First-principles data

Within DFT-PBEsol, Cu2GeO3 (Cm) is found to have an avg. NN distance at the O site (4 neighbors) of 2.025 Å.
RbScGaF7 (Immm) was studied in DFT (r2SCAN), where its m_e* equals 0.66 m₀.
Within HISS, BaAg2 (Imma) (on the lattice of BaZn2) is found to have a near-Fermi-level density of states (DOS, window half-width ≈ 0.4 eV) of 0.396 states/eV per atom.
TiVIr6 (P-6m2) was studied in MS1, where its near-Fermi-level density of states (DOS, window half-width ≈ 0.2 eV) equals 0.598 states/eV per atom.
TaW3S8 (P-6m2) was studied in GFN1-xTB (tight binding) (remark: doubtful: it relaxed to a cell whose proportions differ from the given one's by over 8%), where its bulk elastic modulus equals 62 GPa.
ZrV2N (Cmmm) was studied in hybrid DFT (HSE06), where its calculated band gap equals 0.0 eV.
Within SevenNet-l3i5 (machine-learned potential), ZnGa2S2TeSe (P1) is found to have a mean atomic volume of 25 Å3/atom.
Within MACE-MPA-0 (machine-learned potential), TiTaO4 (P21/c) is found to have a bulk elastic modulus of 185 GPa.
Experiment gives YSe (Fm-3m) a volume of 23.19 Å³/atom (diffraction). rock-salt yttrium monoselenide was studied in rSCAN, where its mean atomic volume equals 24 Å3/atom.
Within DFT (r2SCAN), Pt2AgNiSi4 (Pm) is found to have a mean atomic volume of 15 Å3/atom.
Within PET-OMat-S (machine-learned potential), Na2MnSnSe4 (I-4) (-2.4% uniaxial strain along [001]) (remark: doubtful: it relaxed to a cell whose proportions differ from the given one's by over 8%) is found to have an energy relative to the unstrained structure of 0.262 meV atom⁻¹ and an applied uniaxial stress (σ > 0 for tension) of -0.117 GPa.
Experimentally, Bi2Te2S (R-3m) has a band gap of 0.22 eV (polycrystal, from the Seebeck coefficient against temperature). Within r2SCAN+rVV10, tetradymite (Bi2Te2S) is found to have a calculated band gap of 0.5 eV.
Within PET-OMAD-S (machine-learned potential), Rh5Cu2 (Immm) (-1.2% uniaxial strain along [001]) is found to have a mean atomic volume of 13 Å3/atom.
TaTi3Co12 (Immm) (at 1.5 GPa) was studied in DFT-PBEsol, where its mean atomic volume equals 11 Å3/atom.
Y2ScHf3Ir6 (Immm) was studied in r2SCAN+SOC, where its mean atomic volume equals 18 Å3/atom.
Within LDA (VWN), ordered PuAs0.75P0.25 (Pm-3m) (+1.5% biaxial strain in the (001) plane) is found to have a net magnetization of 2.5 μB per atom.